{"formula": "orthorhombic zirconium monosilicide", "sg": "Cmmm", "xc": "LDA", "atomic volume [Å^3/atom]": 17.2, "expt.": "ZrSi (Cmcm): volume = 17.49 Å³/atom (diffraction)"}
{"formula": "tetragonal Nb3Si", "sg": "P4_2/n", "case": "cell parameters taken from Zr3Si", "xc": "LDA", "DOS near EF (about ±0.4 eV) [states/eV per atom]": 0.907}
{"formula": "monoclinic AlAsGaP", "sg": "Cm", "xc": "LAK", "orientationally averaged effective hole mass (harmonic average) [m_e]": 0.378}
{"formula": "monoclinic Al2GaInN4", "sg": "Cm", "case": "uniaxial strain ∥ [010]: +2.4%, transverse dimensions constant", "xc": "LDA", "calculated VBM–CBM gap [eV]": 1.88}
{"formula": "tetragonal N2Se2VW", "sg": "P4/mmm", "case": "+3% (001) biaxial strain, out-of-plane dimension fixed", "xc": "PBE+D3(BJ)", "max. atomic spin moment ms [μ_B]": 1.157, "E(ε) − E(0) [meV atom⁻¹]": 44.40, "mean biaxial stress (tension positive) [GPa]": 15.80}
{"formula": "rhombohedral CGaGeV", "sg": "R3m", "xc": "GGA-PBEsol", "DOS near EF (about ±0.2 eV) [states/eV per atom]": 0.706, "average vF [10⁵ m/s]": 2.783, "spin polarization P close to the Fermi level [%]": 25.42, "max. atomic spin moment ms [μ_B]": 0.360}
{"formula": "orthorhombic AgLi3Se2", "sg": "Cmme", "xc": "PET-OMat-S (machine-learned potential)", "remark": "without LO-TO splitting", "top zone-centre optical mode [1/cm]": 573}
{"formula": "tungsten disulfide", "case": "sheet", "xc": "revPBE", "lowest zone-centre optic mode frequency (negative when imaginary) [1/cm]": 286.7}
{"formula": "PdCo2Ni", "sg": "P21/m", "case": "+2% biaxial strain in the (100) plane", "xc": "GGA-PBEsol", "distance from nickel to the furthest atom in its first coordination sphere [Å]": 2.721, "out-of-plane strain normal to (100) [%]": -1.386}
{"formula": "V2B3", "sg": "Cmcm", "case": "+1.5% shear strain between [001] and [010]", "xc": "PET-OMat-S (machine-learned potential)", "E(ε) − E(0) [meV atom⁻¹]": 1.389, "shear stress [GPa]": 3.555}
{"formula": "monoclinic titanium orthosilicate", "sg": "P2", "xc": "rigid-ion Morse (force field)", "lowest zone-centre optic mode frequency (negative when imaginary) [1/cm]": -105.9}
{"formula": "hexagonal Co5Gd", "sg": "P6/mmm", "xc": "WC", "remark": "not the ground state", "DOS near EF (about ±0.2 eV) [states/eV per atom]": 1.623, "spin polarization P close to the Fermi level [%]": -73.45}
{"formula": "trigonal Mo2Se3Te", "sg": "P3m1", "xc": "PBE+D3(BJ)", "effective mass of electrons [m_e]": 0.52}
{"formula": "Co4HfZrSi4", "sg": "C2/m", "case": "-0.75% uniaxial strain along [001]", "xc": "GGA-PBE", "DOS near EF (about ±0.2 eV) [states/eV per atom]": 0.514, "E(ε) − E(0) [meV atom⁻¹]": 0.539, "σ_uniaxial (tensile > 0) [GPa]": -1.778}
{"formula": "Sc3InN4", "sg": "Cmmm", "xc": "LDA", "effective mass of electrons [m_e]": 0.25}
{"formula": "tetradymite-type Sb2SeTe2", "xc": "PET-OMat-S+D3(BJ) (machine-learned potential)", "atomic volume [Å^3/atom]": 30.0, "expt.": "volume = 30.32 Å³/atom (302 K, diffraction)"}